Computed values

N₆Ta₃Y (space group P2₁/m) / DFT (r2SCAN) / elongation of the equilibrium crystal shape 1.02 / flatness of the minimum-surface-energy crystal shape 1.31 / area fraction of the dominant facet family in the Wulff shape 29.8 % / average surface energy of the equilibrium crystal shape 1.41 J/m2 / energy of formation of a 5 nm nanocrystal -1.244 eV/atom / sphericity Ψ of the equilibrium particle shape 0.89
β-gallia(100) surface (space group C2/m) / r²SCAN+rVV10 / semilocal ionization energy 7.32 eV / electron affinity χ from a semilocal functional 4.27 eV [observed: electron affinity = 4 eV (single crystal, (100) face, photoemission spectroscopy)]
CdInPSe (space group Pmn2₁) / the study of doping limits (r²SCAN, against HSE06's band edges) / p-type Fermi-level pinning energy above the valence-band maximum 0.48 eV / n-type Fermi-level pinning position below the conduction band edge -0.55 eV / lower of the two doping limits, each measured into the gap from its band edge -0.55 eV
Li3MnO3 (space group P42/mnm) / hybrid DFT (HSE06) / calculated VBM–CBM gap 4.01 eV
Ba₃O₈Ti₃ (space group Cmcm) / r²SCAN+rVV10 / formation energy -3.32 eV/atom
Mg₅Sr(213̄1) surface (space group P6/mmm) / DFT (r2SCAN) / surface energy 0.74 J/m2
Ga₄Mg₈Sr (space group I4/mmm), interstitial H atom / DFT (r2SCAN) / binding energy of an extra hydrogen atom to the host lattice 0.32 eV / relaxation volume of one H interstitial -1.0 Å3 / M_tot(host cell + one H atom) − M_tot(host cell) 0.00 μ_B
AsO₅₆V₁₅Zr₈ (space group R3) / DFT (r2SCAN) / net magnetic moment μ 0.00 μB per atom
GeO₆Si₂ (space group C2) / DFT (r2SCAN) / mean atomic volume 12.9 Å3/atom
Bi₂CaCd (space group P4/nmm) / r²SCAN+rVV10 / ρ_calc 8.23 g/cm^3 / signed distance to the hull of all other phases (positive above) 2 meV atom⁻¹ / cohesion energy 2.66 eV/atom / total density of states (TDOS) at E_F 0.23 per eV per atom
orthorhombic perovskite lanthanum scandium oxide / PBE0 / mean atomic volume 13.2 Å3/atom [observed: volume = 13.31 Å³/atom (diffraction)]
cubic ruthenium diselenide / r²SCAN+rVV10 / ρ_calc 8.16 g/cm^3 / signed distance to the hull of all other phases (positive above) -204 meV atom⁻¹ / cohesion energy 4.58 eV/atom [observed: density = 8.25 g/cm³ (pyrite), cohesive energy = 4.59 eV per atom (heats of formation)]
ordered CdTe₀.₂Se₀.₈ (space group I4̄) / an optimally tuned hybrid (PBE-based) / tuned SR EXX fraction 32.2 % / spread of the Wannier function used for tuning 3.01 Å²
Li₃Ni₄O₈Sb (space group C2/m) / r²SCAN+rVV10 / stabilisation of the most favourable collinear or non-collinear magnetic structure with respect to FM 83 meV per magnetic atom
CaGdMg₂ (space group P4/mmm) / r²SCAN+rVV10 / bulk modulus B 33 GPa
Zn5Te4Se (space group I-4) / r²SCAN+rVV10, with faces that a learned potential relaxed and DFT didn't / energy of formation of a 5 nm nanocrystal based on surface slabs optimised with an ML potential instead of DFT -0.483 eV/atom
FeSi₂Ta (space group Pbam) / DFT (r2SCAN) / formation energy -0.43 eV/atom
Er₄O₁₂Zr₃ (space group P1̄), O on the Zr site / the study of a defect in HSE06 (with r²SCAN's lattice and size correction) (remark: 4f levels left out) / depth of the defect donor level from the conduction band edge (HSE06 hybrid functional) 4.42 eV / defect acceptor ionization energy E_A − E_V calculated with HSE06 1.47 eV / depth of the deepest CTL from the closest band edge (HSE06 hybrid functional) 2.88 eV
BGeTa₄ (space group P4/mcc) / r²SCAN+rVV10 / shear elastic modulus 151 GPa / Young's modulus 374 GPa
Fe₅Ni₂(105) surface (space group I4/mmm) / DFT (r2SCAN) / E_vac − E_F 4.60 eV
M-type yttrium orthotantalate / DFT (r2SCAN) / electron polaron level depth (E_CBM − ε_pol) 1.62 eV / E_ST (electron) 0.63 eV
osmium(IV) sulfide (OsS₂) (space group Pnnm), interstitial H atom / a hydrogen-like model (on r²SCAN's band mass) (remark: a hydrogen-like estimate) / donor ionization energy 0.01 eV / deepest defect level measured from the nearest band edge 0.01 eV
BeCr2O4 (space group Pnma), (100) surface / r²SCAN+U / surface energy 2.12 J/m2
Au3Ga(NO2)4(NO3)16 (space group P-1), (101) surface / r²SCAN+rVV10 / surface energy 0.23 J/m2